DFT results

| crystal | space group | measured | method | atomic volume [Å^3/atom] |
|---|---|---|---|---|
| Mo-Pb compound Mo3Pb | Pm-3n, #223 | - | MACE-MPA-0 (machine-learned potential) | 17.1 |
| Zr6C4NO | C2/m, #12 | - | r²SCAN | 12.8 |
| Ni-Cu-Al compound Ni2CuAl | I4/mmm, #139 | - | r2SCAN+rVV10 | 11.2 |
| Sr5Ta3SbO15 | P3m1, #156 | - | MACE-MPA-0 (machine-learned potential) | 13.9 |
| zinc aluminum selenide ZnAl2Se4 | Fd-3m, #227 | ZnAl2Se4 (I-4): volume = 23.58 Å³/atom (diffraction) | HSE | 21.2 |
| LaLuTa2N4O2 | Fmm2, #42 | - | GGA-PBEsol | 12.4 |
| Co8C3N | C2/m, #12 | - | r²SCAN | 8.9 |
| HoOH | F-43m | - | SevenNet-l3i5+D3(BJ) (machine-learned potential) | 12.4 |
| Ir4As4TeSe3 | R3, #146 | - | HSE | 18.0 |
| Ti-Mo compound Ti4Mo3 | C2/m, #12 | - | EAM (force field) | 16.8 |
| Pd-Pb-Bi compound Pd5PbBi | P4/mmm, #123 | - | GGA-PBEsol | 18.1 |
| LiNbO3-type MgTiO3 | R3c | MgTiO3 (R-3): volume = 10.25 Å³/atom (diffraction) | AM05 | 10.3 |
| Mn2PtAg | F222 | - | GGA-PBEsol | 14.8 |
| La-Y-Sc-Pt compound LaYSc2Pt4 | P4/mmm, #123 | - | r²SCAN | 20.2 |
| indium aluminum antimonide InAl2Sb3 | C2, #5 | - | SevenNet-l3i5 (machine-learned potential) | 32.2 |
| Li-Zr-Rh-Pb compound LiZrRhPb | F-43m, #216 | - | GGA-PBEsol | 17.0 |